Compound	Space group	System	Theory	Remark	Result	experiment
Mo2Ni4Al3Ga3	I4/mmm, no. 139	-	DFT (PBEsol)	-	bulk modulus B 183 GPa	-
Hf3InB	Pm-3m, no. 221	-	DFT (PBEsol)	-	lowest ω_opt(Γ) (< 0 if imaginary) 116.9 cm⁻¹; electron mean free path at 300 K 3.624 nm	-
K2NaLiSSe	Pmm2, no. 25	+1% equibiaxial strain in (100)	DFT (PBEsol)	-	lowest ω_opt(Γ) (< 0 if imaginary) 73.02 cm⁻¹; average high-frequency dielectric constant 3.829; n_∞ (orientational average) 1.957	-
TaVIn	Imma	-	hybrid DFT (HSE06)	without LO-TO splitting	highest Γ-point phonon frequency 384 cm⁻¹	-
K5H3F2	C2/m, no. 12	-	HSE06+BSE	-	binding energy of the first direct exciton 1.355 eV; energy of the first bright exciton 3.865 eV; 589 nm refractive index with excitonic contributions included 1.759	-
SrHfO3	R-3c	-	DFT (LDA)	-	atomic volume 13.1 Å³/atom	-
Nb3WS8	R-3m, no. 166	-	rVV10	-	atomic volume 19.9 Å³/atom	-
Ca2Zn2AsS2Cl	Imm2, no. 44	-	r²SCANh	-	theoretical energy band gap 1.43 eV	-
WNi8	I4/mmm, no. 139	-	DFT (LDA)	-	atomic volume 10.6 Å³/atom	-
Ge4SF6	R3, no. 146	-	r²SCAN+D3(BJ)	-	lattice parameter a 8.387 Å; c 9.642 Å; ρ_calc 3.703 g/cm3; average distance from each atom to its closest neighbor 1.922 Å; shortest bond length from Ge to its first coordination sphere 1.817 Å; distance from Ge to its farthest first-shell neighbor 2.018 Å	-
metacinnabar (HgS)	-	-	DFT (r2SCAN)	-	atomic volume 26.2 Å³/atom	volume 25.05 Å³/atom (diffraction)
Al3PAs2	P3m1	-	hybrid DFT (HSE06)	-	atomic volume 22.0 Å³/atom	-
MnPd	P4/mmm, no. 123	-	DFT (PBEsol)	-	lattice parameter a 3.149 Å; c 2.863 Å; ρ_calc 9.436 g/cm3; average distance from each atom to its closest neighbor 2.647 Å	a = 2.877, c = 3.585 Å (diffraction)
V5Mo	Cmmm	-	hybrid DFT (HSE06)	-	theoretical energy band gap 0.00 eV	-
V6AlGa	Pm-3, no. 200	-	WC	-	DOS near E_F (about ±0.2 eV) 1.856 states/eV per atom	-
ZrTaAl	Imma, no. 74	-	DFT (r2SCAN)	-	E_f -0.30 eV atom⁻¹	-
Ca2ZnNi2	Immm, no. 71	-0.8% equibiaxial strain in (100)	DFT (r2SCAN)	-	distance from Zn to its farthest first-shell neighbor 2.467 Å; ε_zz (z normal to the (100) plane) 0.729 %	-
MgZn2S3	R3m, no. 160	-	PET-OMat-S+D3(BJ) (machine-learned potential)	-	atomic volume 20.4 Å³/atom	-
anosovite-type Ta3N5	-	+1.5% equibiaxial strain in (010)	HISS+SOC	-	theoretical energy band gap 2.66 eV	-
Si3GeSn2	P3m1, no. 156	-1.5% equibiaxial strain in (0001)	PBEsol+SOC	-	DOS near E_F (about ±0.2 eV) 0.037 states/eV per atom	-
MoVS2Se2	P3m1	at 1 GPa	BEEF-vdW	-	theoretical energy band gap 0.00 eV	-
In4AuSb5	Imm2, no. 44	-	DFT (PBEsol)	-	theoretical energy band gap 0.00 eV	-
SrCu3O4	Cmmm	-1.5% uniaxial strain along [010]	hybrid DFT (HSE06)	doubtful	theoretical energy band gap 2.67 eV	-
BaSr3Ga4In4	Pm, no. 6	-	hybrid DFT (HSE06)	-	E_f -0.50 eV atom⁻¹	-
HfZrTi2As2	I4mm, no. 107	at 5 GPa	DFT (r2SCAN)	without LO-TO splitting	highest Γ-point phonon frequency 374 cm⁻¹	-
LaAu2ZnAl2	P-3m1, no. 164	-	SevenNet-0 (machine-learned potential)	-	elastic stiffness constant C11 127.8 GPa; elastic stiffness constant C12 97.43 GPa; elastic stiffness constant C13 63.00 GPa; elastic stiffness constant C33 97.19 GPa; elastic stiffness constant C44 -11.79 GPa	-
CrN	I4/mmm, no. 139	-	PBEsol+DMFT	-	largest local d moment surviving at long times in the paramagnet 2.667 μB; highest instantaneous on-site magnetic moment of the d electrons 2.917 μB	-
Fr2KLuI6	Fm-3m, no. 225	-	DFT (LDA)	without LO-TO splitting	highest Γ-point phonon frequency 170 cm⁻¹	-
Zr2Ga	I4/mcm, no. 140	-	hybrid DFT (HSE06)	-	E_f -0.52 eV atom⁻¹	formation enthalpy -160.2 kJ/mol (powder, high-temperature direct synthesis calorimetry)
Co2Zn2Ge	P-3m1, no. 164	[11-20] axis strained uniaxially by -2.4%	HISS	-	lowest ω_opt(Γ) (< 0 if imaginary) -106.8 cm⁻¹	-
RbKAuP	P21/m, no. 11	-	PBEsol+D3(BJ)	-	atomic volume 26.6 Å³/atom	-
La2O2Te	I4/mmm, no. 139	[110] axis strained uniaxially by +0.75%	DFT (r2SCAN)	-	lowest ω_opt(Γ) (< 0 if imaginary) 69.75 cm⁻¹; isotropic average of the lattice thermal conductivity tensor at 300 K 8.081 W m⁻¹ K⁻¹; lattice contribution to the thermal conductivity normal to the c axis at 300 K 10.01 W m⁻¹ K⁻¹; lattice thermal conductivity in the c direction at 300 K 4.232 W m⁻¹ K⁻¹; isotropic average of the lattice thermal conductivity tensor at 300 K in the absence of isotopic disorder 8.290 W m⁻¹ K⁻¹	-